Calculations on Hf2Pt6B (Fm-3m) (on the lattice of Ti2Pt6B) with DFT-LDA yield a N(E) within ~0.2 eV of E_F of 1.050 states/eV per atom.

With MEAM (force field), we obtain for CrCo3 (Pm-3m) a volume of 11.1 A^3/atom.

Calculations on Zn6Cu4PtPd (No. 139) with DFT (r2SCAN) yield a calculated energy gap of 0.00 eV.

With hybrid DFT (HSE06), we obtain for NiIr (No. 221) a calculated energy gap of 0.00 eV.

Calculations on Cs2MgBr2Cl2 (I4/mmm) with DFT (r2SCAN) yield an electron effective mass m* of 0.40 m_e.

With DFT-LDA, we obtain for WNbS2Se2 (No. 6) (remark: doubtful: it includes the strain energy of another functional's geometry) a ΔE_f of -0.99 eV/atom.

With EAM (force field), we obtain for Co3Ag2Cu (C2/m) a Hill-averaged shear modulus G_H of 41.22 GPa, a VRH-averaged elastic modulus E of 112.9 GPa, a Poisson's ratio (Hill) of 0.369, a polycrystalline longitudinal sound velocity of 4.614 km/s, a shear sound speed (polycrystalline) of 2.101 km/s and an elastic Debye temperature θ_D of 296.0 K.

Calculations on Hg2Zn3SeTe4 (No. 160) with hybrid DFT (HSE06) yield a calculated energy gap of 0.67 eV.

With PET-OMat-S (machine-learned potential), we obtain for V2WRe2 (R-3m) an elastic modulus C44 of 135.2 GPa, a Poisson's ratio (Hill) of 0.300, a polycrystalline longitudinal sound velocity of 5.455 km/s, a shear sound speed (polycrystalline) of 2.915 km/s and an elastic Debye temperature θ_D of 397.4 K.

Experimentally, unstrained NiO (rhombohedral, R-3m) has an ordered moment of 2 μB (for Ni, neutron diffraction). Experimentally, unstrained NiO (rocksalt, Fm-3m) has a hole mass of 6 m_e. With PBEsol+U, we obtain for nickel(II) oxide (No. 166) (uniaxial [1-100] strain of +1.5%) a hole effective mass m_h* harmonically averaged over directions of 0.947 m_e, a maximum atom-resolved spin moment of 1.719 Bohr magnetons, a strain energy per atom of 1.437 meV/atom and an applied uniaxial stress (σ > 0 for tension) of 3.924 GPa.

Calculations on Zn2BeMg2Te5 (No. 119) with DFT (r2SCAN) yield an electron effective mass m* of 0.20 m_e.

Calculations on In5AuY3 (No. 189) with DFT (PBEsol) (remark: without LO-TO splitting) yield a maximum zone-center phonon frequency (no LO-TO splitting) of 168 1/cm.

Calculations on V2WGe2Si4 (No. 12) with PET-MAD-S 1.6 (machine-learned potential) yield a volume of 13.3 A^3/atom.

Calculations on CsGeSbCl6 (No. 149) with DFT (r2SCAN) yield a volume of 35.8 A^3/atom.

With DFT (PBEsol), we obtain for PtCdSi (No. 62) a volume of 16.6 A^3/atom.

Calculations on Rh5Cu2 (Immm) (+2.4% uniaxial strain along [001], other dimensions held) with r2SCAN+D3(BJ)-ATM (remark: doubtful: the average over energy may be far from the value at the Fermi level itself, and can even change the other way) yield a N(E) within ~0.2 eV of E_F of 1.284 states/eV per atom.

With N12-SX, we obtain for V2N (P42/mnm) a calculated energy gap of 0.00 eV.

Calculations on a sheet of WMoS3Se (+1% uniaxial strain in its plane, at right angles to a shortest lattice vector) with revTPSS (remark: doubtful) yield an ionization potential of 5.92 eV.

Calculations on La4SbP2Te (No. 10) (lattice fixed to that of La4SbP2Se) with DFT (r2SCAN) yield a N(E) within ~0.2 eV of E_F of 0.306 states/eV per atom, a Hill-averaged shear modulus G_H of 41.79 GPa, a VRH-averaged elastic modulus E of 106.5 GPa, a Poisson's ratio (Hill) of 0.274, a polycrystalline longitudinal sound velocity of 4.718 km/s and a shear sound speed (polycrystalline) of 2.632 km/s.

Experimentally, NiGe2 (Cmce) has a = 10.83, b = 5.763, c = 5.762 Å (on the paper's own axes). Calculations on nickel digermanide (No. 64) ((010)-plane biaxial strain: -2%) with DFT (r2SCAN) yield a lattice parameter a of 10.62 Å, a lattice parameter b of 5.821 Å, a unit cell dimension c of 5.609 Å, a mass per unit volume of 7.815 g cm⁻³, an avg. NN distance r_NN of 2.460 Å and a shortest Ge–neighbor distance in the first coordination shell of 2.455 Å.

Calculations on GaNaPH (No. 186) with HLE16 yield a median energy of optical excitations of 5.454 eV.

Calculations on Bi4CuPd3Sr2 (No. 115) (uniaxial [100] strain of -2.4%) with DFT (r2SCAN) yield a calculated energy gap of 0.00 eV.

With DFT (PBEsol), we obtain for W5AlN6 (P3m1) a N(E) within ~0.4 eV of E_F of 0.559 states/eV per atom, a Hill-averaged shear modulus G_H of 80.38 GPa, a VRH-averaged elastic modulus E of 221.1 GPa, an elastic modulus C11 of 369.6 GPa, an elastic modulus C12 of 221.8 GPa and an elastic modulus C13 of 228.9 GPa.

Calculations on Pd3Hf2Si4 (No. 164) (lattice fixed to that of Hf2Ni3Si4) with N12 yield a N(E) within ~0.2 eV of E_F of 0.329 states/eV per atom.